Computed values

When ZnAs2 (P21/c) is measured, the band gap is 0.92 eV.
Q: What does an optimally tuned hybrid with spin-orbit coupling give for monoclinic zinc diarsenide in No. 14 (on the r2SCAN structure)?
A: The calculated bandgap energy is 0.9 eV.

Q: What does vdW-DF-cx give for alpha-quartz-type gallium(III) arsenate in No. 152?
A: The calculated bandgap energy is 3.4 eV.

In the lab, TiS3 (P21/m) shows a band gap of 1.3 eV.
Q: What does evGW0 give for monoclinic titanium trisulphide in No. 11 (on the r2SCAN+rVV10 structure)?
A: The calculated bandgap energy is 1.3 eV.

In experiments on TlInTe2 (I4/mcm), the band gap is 0.86 eV (indirect).
Q: What does B3LYP give for TlSe-type thallium indium telluride?
A: The calculated bandgap energy is 1.9 eV.

Experimentally, BiO(IO3) (Pca21) has a band gap of 3.0 eV (powder, UV-vis diffuse reflectance).
Q: What does r2SCANh give for BiO(IO3) in Pca21?
A: The calculated bandgap energy is 3.7 eV.

Measurements on In(OH)3 (cubic, Im-3) find a band gap of 4.99 eV (powder, UV-vis diffuse reflectance).
Task: estimate the r2SCAN0 result for In(OH)3 in R-3.
Answer: calculated bandgap energy 5.9 eV

Task: estimate the PBE0 result for orthorhombic InKO$_{6}$Te$_{2}$ in No. 62.
Answer: calculated bandgap energy 5.0 eV

As measured, KH3Se2O6 (Pbcn) has an optical gap of 4.9 eV (single crystal, 298 K, approximate value, optical absorption edge).
Q: What does mBJ give for orthorhombic potassium trihydrogen selenite in No. 60 (on the r2SCAN+rVV10 structure)?
A: The calculated bandgap energy is 5.9 eV.

Experimentally, Mn3S12Sb4Sm2 (C2/m) has an optical gap of 1.5 eV.
Task: estimate the TASK result for monoclinic Mn$_{3}$S$_{12}$Sb$_{4}$Sm$_{2}$ in No. 12 (on the r2SCAN structure) (remark: 4f levels left out).
Answer: calculated bandgap energy 1.7 eV

When KPb2Cl5 (P21/c) is measured, the band gap is 4.79 eV (monoclinic).
Task: estimate the HSE06 with spin-orbit coupling result for monoclinic potassium lead chloride in No. 14 (on the r2SCAN+rVV10 structure) (remark: it relaxed far from the starting structure).
Answer: calculated bandgap energy 4.0 eV

When SrSe (Fm-3m) is measured, the optical gap is 3.73 eV (NaCl type, 300 K, absorption edge).
Q: What does CAM-B3LYP give for rock-salt SrSe in Fm-3m (on the r2SCAN+rVV10 structure)?
A: The calculated bandgap energy is 5.9 eV.

When EuO (Fm-3m) is measured, the band gap is 1.12 eV.
Task: estimate the r2SCANh result for EuO in Fm-3m.
Answer: calculated bandgap energy 0.0 eV

As measured, PtS (P42/mmc) has an optical gap of 0.8 eV (tetragonal, B17, polycrystal).
Q: What does evGW0 give for tetragonal platinous sulfide (on the r2SCAN structure)?
A: The calculated bandgap energy is 1.5 eV.

Experiment gives C (Fd-3m) a band gap of 5.5 eV (diamond, 300 K).
Q: What does vdW-DF-cx give for diamond (carbon)?
A: The calculated bandgap energy is 4.1 eV.

Measurements on K2Ti6O13 (C2/m) find a band gap of 3.5 eV (powder).
Task: estimate the mTASK result for jeppeite (K2Ti6O13) in C2/m (on the r2SCAN structure).
Answer: calculated bandgap energy 3.9 eV

As measured, PdS2 (Pbca) has a band gap of 0.7 eV.
Q: What does DD-r2SCANH with spin-orbit coupling give for orthorhombic palladium disulfide (on the r2SCAN structure)?
A: The calculated bandgap energy is 0.9 eV.